DFT results

PbTiO3 (space group P4mm) (+1.2% biaxial strain in the (100) plane) was studied in WC, where its volume per atom equals 12.5 Å3/atom. Experimentally, unstrained PbTiO3 (P4mm) has a volume of 12.68 Å³/atom (298 K, diffraction).
Within DFT-PBE, PbVCSn (space group P3m1) (at 12 GPa) is found to have a N(E) within ~0.2 eV of EF of 0.754 states/eV per atom.
Within DFT-PBEsol, InBiGaAlSb₄ (space group #39) (-1% biaxial strain parallel to (100)) is found to have a calculated VBM–CBM gap of 0.00 eV.
ZrVS₄ (space group #187) (-1% biaxial strain parallel to (0001)) was studied in PBE+D3(BJ), where its N(E) within ~0.2 eV of EF equals 0.317 states/eV per atom, its degree of spin polarisation around EF equals -50.81 %, its highest spin moment of any atom equals 0.709 μB, its elastic strain energy equals 2.360 meV per atom and its average in-plane stress (tensile positive) equals -2.040 GPa.
AgFeTi₂F₁₁ (space group #12) was studied in PBE+U, where its highest spin moment of any atom equals 3.800 μB.
ordered Ta₀.₂₅Nb₀.₇₅As₀.₂₅P₀.₇₅ (space group #25) (uniaxial ε_[100] = +1.5%, ε⊥ = 0) was studied in AM05 (remark: doubtful), where its N(E) within ~0.2 eV of EF equals 0.117 states/eV per atom.
Within DFT-PBE, a 2D form of SnPtSe₄ (+2.4% in-plane uniaxial strain perpendicular to the shortest lattice vector) is found to have a VBM depth below vacuum of 5.49 eV.
Within DFT (LDA), NiAs-type AlAs (remark: doubtful: it includes the strain energy of another functional's geometry) is found to have a total energy per atom referenced to the zinc-blende (B3) structure of 183.1 meV per atom.
Within DFT (LDA), CdO (space group #136) is found to have a bulk elastic modulus of 100 GPa. When CdO (Fm-3m) is measured, the bulk modulus is 140 GPa.
Within DFT-r2SCAN, Te₂MoO₉ (space group #164) is found to have a calculated minimum vertical band gap of 0.955 eV.
Within DFT-r2SCAN, a sheet of W3S5Se (+2.25% uniaxial strain along a shortest lattice vector) is found to have a cell length a of 3.277 angstrom, a lattice parameter b of 16.55 angstrom, an avg. NN distance rNN of 2.415 angstrom, an out-of-plane distance between the outermost atoms of 3.278 angstrom, a min. S–1NN distance of 2.396 angstrom and a maximum distance from S to its first-shell neighbors of 2.428 angstrom.
Within DFT-PBEsol, MgCd₅S₆ (space group #157) is found to have an electron band mass of 0.15 m0.
Within PET-OMAD-S (machine-learned potential), BaAu₄Sb₂ (space group #166) is found to have an E_form of -0.34 eV per atom.
Within DFT (LDA), ordered Mg₀.₅Cd₀.₂₅Zn₀.₂₅O (space group #12) ((100) biaxial strain, ε∥ = +2%, ε⊥ = 0) (remark: doubtful: it includes the strain energy of another functional's geometry) is found to have an elastic strain energy of 20.31 meV per atom.
Within DFT-PBE, beta-NiMn (in the NiZn lattice) is found to have a N(E) within ~0.2 eV of EF of 0.759 states/eV per atom, an average Fermi velocity of 3.475 10⁵ m/s, a degree of spin polarisation around EF of -63.46 % and a highest spin moment of any atom of 3.409 μB.
Within r2SCAN+rVV10, Pb₂ZrTaO₆ (space group #123) is found to have a N(E) within ~0.2 eV of EF of 0.390 states/eV per atom.